crystal & symmetry & case & theory & remark & result & lab value \\
\hline
MgTe (magnesium telluride) & R-3m, No. 166 & ε_biax = -0.5% in the (0001) plane & r2SCAN+D3(BJ) & - & calculated minimum direct band gap 2.876 eV & unstrained MgTe (F-43m): band gap = 3.6 eV \\
Pt-Ni compound Pt7Ni & Fm-3m, No. 225 & - & PET-OMat-S (machine-learned potential) & - & incompressibility 222 GPa & - \\
Cd3HgSe4 (cadmium mercury selenide) & R3m, No. 160 & - & r²SCAN & without LO-TO splitting & highest optical phonon frequency at Γ 193 1/cm & - \\
YScIn2N4 (yttrium scandium indium nitride) & I4/mmm, No. 139 & at 16 GPa & HSE06 & - & a-axis lattice constant 4.568 angstrom; c 9.100 angstrom; density ρ 7.337 g/cm3; mean nearest-neighbour distance 2.244 angstrom; d_min(In–first shell) 2.275 angstrom; maximum distance from In to its first-shell neighbors 2.286 angstrom & - \\
Au2In2Sb (gold indium antimonide) & P-3m1, No. 164 & - & HSE06 & - & frequency of the lowest Γ-point optical mode (negative values denote imaginary frequencies) 49.05 1/cm & - \\
Cd2Be3S3Se2 & R3m, No. 160 & - & PBEsol & - & frequency of the lowest Γ-point optical mode (negative values denote imaginary frequencies) 31.09 1/cm & - \\
ScTiS (scandium titanium sulfide) & P4/nmm, No. 129 & - & LDA & doubtful: it includes the strain energy of another functional's geometry & formation enthalpy -1.30 eV per atom & - \\
Ta2TiSi3C6 & P3m1, No. 156 & strained +3.6% in shear between [0001] and [11-20] & HSE06 & doubtful: the cell isn't fully relaxed & N(E) within ~0.4 eV of E_F 0.241 states/eV per atom; strain energy 2.516 meV/atom; stress in shear 2.006 GPa & - \\
RbCsAu4P2 (rubidium cesium gold phosphide) & I-4m2, No. 119 & - & r²SCAN & - & v_t (polycrystal) 0.834 km/s; elastic Debye temperature θ_D 88.06 K & - \\
Fe-Al compound FeAl & Imma, No. 74 & ε_biax = +3% in the (001) plane & r²SCAN & - & a-axis lattice constant 3.228 angstrom; b-axis length 4.132 angstrom; c 7.951 angstrom; density ρ 5.187 g/cm3; mean nearest-neighbour distance 2.490 angstrom; d_min(Fe–first shell) 2.408 angstrom & unstrained FeAl (Pm-3m): density = 5.56 g/cm³ \\
MgO (magnesium oxide) & - & - & AM05 & - & calculated energy gap 4.84 eV & band gap = 7.77 eV (reflectance) \\
In3Ga2P4Sb & R3m, No. 160 & +1.6% biaxial (0001) strain at constant perpendicular cell length & N12 & - & calculated energy gap 0.00 eV & - \\
RbKTe (rubidium potassium telluride) & P4/nmm, No. 129 & - & PET-OMat-S (machine-learned potential) & without LO-TO splitting & highest optical phonon frequency at Γ 133 1/cm & - \\
CsMgAs (cesium magnesium arsenide) & C2/m, No. 12 & - & HSE06 & - & calculated minimum direct band gap 1.222 eV & - \\
NOClF4 & I4cm & at 3 GPa & vdW-DF-cx & - & frequency of the lowest Γ-point optical mode (negative values denote imaginary frequencies) 65.75 1/cm & - \\
CdZn2Ga & P4/mmm & on the lattice of AuZn2Ga & PBEsol & - & N(E) within ~0.2 eV of E_F 0.245 states/eV per atom; direction-averaged Drude plasma frequency 9.367 eV; free-carrier plasma energy in the ab plane 10.60 eV; ħω_p,c 6.210 eV; product of resistivity and electron mean free path, averaged over directions 8.356 10⁻¹⁶ Ω m²; bulk resistivity × MFP, basal plane 6.705 10⁻¹⁶ Ω m² & - \\